Computed values

Cu1 Mn1 O4 V1 (space group Cmcm, #63) by r²SCAN -> calculated least direct gap 1.36 eV
Be1 P1 Rb1 (space group P4/nmm, #129) by HSE -> calculated least direct gap 1.81 eV
Cl4 Cs2 I2 Pt1 (space group I4/mmm, #139) by HSE -> calculated least direct gap 1.81 eV
cubic trilithium bismuthide (space group Fm-3m, #225) by HSE -> calculated least direct gap 1.64 eV, density 5.14 g/cm³, energy above competing phases -74 meV/atom; vs experiment: density 5.03 g/cm³ (cubic, X-ray)
Cs2WCl6 (space group I4/mmm) by r2SCAN+rVV10 -> calculated least direct gap 0.28 eV
Cu2 Si1 Te3 (space group Cc, #9) by HSE -> calculated least direct gap 0.95 eV
Li2 Mn1 S1 Se1 (space group I212121, #24) by HSE -> calculated least direct gap 3.81 eV
Br6 Mn2 Sn1 (space group Pnnm, #58) by r2SCAN+U+rVV10 -> calculated least direct gap 3.03 eV
F6 Pb1 Sn1 (space group R-3, #148) by HSE -> calculated least direct gap 6.95 eV
LuHO (lutetium hydride oxide) (space group P4/nmm, #129) by HSE -> calculated least direct gap 3.25 eV
CuNi2(HPO4)2(OH)2 (space group P21/c) by HSE -> calculated least direct gap 4.06 eV
Br6 Pd1 Te1 (space group C2/c, #15) by HSE -> calculated least direct gap 2.09 eV
Fr4SnPo2Se (space group C2/c) by HSE -> calculated least direct gap 2.04 eV
CdMoTeO6 (cadmium telluromolybdate) (space group P-421m, #113) by HSE -> calculated least direct gap 4.40 eV; vs experiment: band gap 3.59 eV (tetragonal)
Al1 Fe3 O6 (space group Pna21, #33) by r²SCAN -> calculated least direct gap 1.42 eV
KCrSn2O6 (space group P2/m) by r2SCAN+U -> calculated least direct gap 2.10 eV
Ca3 Mo1 O6 (space group P21/c, #14) by HSE -> calculated least direct gap 4.00 eV
BiBO3 (bismuth orthoborate) (space group Cc, #9) by HSE -> calculated least direct gap 4.88 eV
Mn5 O6 Sr1 (space group P31m, #157) by PBE+U -> calculated least direct gap 1.39 eV
Li1 Lu2 O4 Rb1 (space group P-6m2, #187) by r2SCANh -> calculated least direct gap 4.44 eV, density 6.94 g/cm³, energy above competing phases 65 meV/atom
Al2 Cd1 S3 Se1 (space group P21, #4) by HSE -> calculated least direct gap 3.66 eV
PbBiO2I (space group C2/m) by HSE -> calculated least direct gap 2.85 eV, density 8.37 g/cm³, energy above competing phases -39 meV/atom
Zn2ICl (space group P3m1) by HSE -> calculated least direct gap 3.10 eV
Li3TaO4 (trilithium tantalate) (space group P2/c, #13) by HSE -> calculated least direct gap 6.16 eV; vs experiment: Li3TaO4 (alloy, Fm-3m): smallest direct gap 4.95 eV (diffuse reflectance)